Computed values

Formula & Space group & System & Functional & Remark & Theoretical E_gap [eV] & observed \\
\hline
InAl2N3 & P3m1 & -3% biaxial strain in the (0001) plane & PBE0@PBE & - & 2.81 & - \\
M'-type YTaO₄ & - & initial space group Pc & r²SCAN & - & 4.50 & optical gap 5.1 eV (at an unstated temperature, from absorption and luminescence, on a powder) \\
GeSb2SeTe3 & - & sheet, -1.2% biaxial strain in its plane & HSE06 & doubtful: the step to a band edge, which was taken from another method's bands, may not hold here & 0.73 & - \\
Pb₂Cd₄Se₃Te₃ & P3m1, No. 156 & - & HSE06@PBE & - & 1.10 & - \\
Ba₂TiPbO₆ & Fm-3m, No. 225 & - & HSE06 & - & 2.89 & - \\
GaAlNP & Pmm2, No. 25 & under biaxial strain of +1% in the (010) plane & r²SCAN & doubtful: so small a gap may close between the k-points & 0.05 & - \\
monoclinic NaOH & P21/m & - & HSE06 & - & 4.79 & - \\
Sc₂GaAlO₆ & Cm, No. 8 & under 7.5 GPa & WC & - & 4.03 & - \\
In₃BN₄ & P3m1, No. 156 & - & GW (G0W0 from PBEsol) & - & 0.74 & - \\
AgLiTa₂O₆ & R3, No. 146 & with the lattice vectors of NaLiTa₂O₆ & TPSS & - & 2.45 & - \\
tetragonal BaTiO₃ & P4mm, No. 99 & +0.8% strain applied along the [001] axis & HSE06 & - & 3.24 & unstrained BaTiO3 (P4mm): band gap 3.2 eV \\
Mg₂Cd₂Se₃Te & P3m1, No. 156 & under biaxial strain of +1.2% in the (0001) plane & PBE & - & 0.95 & - \\
Pb₂TiSnO₆ & I4/m, No. 87 & under 8 GPa & PBE & - & 2.37 & - \\
BiSbSe₂Te & C2/m, No. 12 & -2% strain applied along the [001] axis & revPBE+D3(BJ) & - & 0.26 & unstrained BiSbSe2Te (tetradymite solid solution, R-3m): band gap 0.3 eV (77 K, scanning tunneling spectroscopy) \\
GeSiO4 & C2 & -1.5% uniaxial strain along [001], other dimensions held & PBEsol & - & 4.13 & - \\
Al₃PAsSb & P3m1, No. 156 & under uniaxial strain of +2% in the [11-20] direction, other dimensions fixed & GW (G0W0 from PBE) & - & 0.99 & - \\
ordered Hf₀.₆Ti₀.₄N & R-3m, No. 166 & - & PBEsol & - & 0.00 & - \\
In₃NAs₂ & P3m1, No. 156 & with the lattice vectors of In₃NP₂ & optB88-vdW & - & 0.00 & - \\
SiO₂ & P6₃22, No. 182 & under biaxial strain of +0.75% in the (11-20) plane & HSE06@PBE & - & 7.22 & unstrained SiO2 (amorphous): band gap 8.9 eV (approximate) \\
ordered Ge₀.₂₅Si₀.₇₅O₂ & C2/m, No. 12 & +1% strain applied along the [001] axis & HSE06 & - & 5.78 & - \\
CoCl₂ & - & 2D slab, uniaxial ε = +0.75% along the shortest lattice translation & HSE03 & - & 3.60 & - \\
Pb2CdSeTe2 & P3m1 & at 3 GPa & PBEsol+D3 & - & 0.00 & - \\
AgAuF₄ & I4/mcm, No. 140 & under biaxial strain of +2% in the (001) plane & PBEsol & - & 0.70 & - \\
ordered Hf₀.₅Zr₀.₅Se₂ & P-4m2, No. 115 & - & GW (G0W0 from PBE) & - & 0.69 & - \\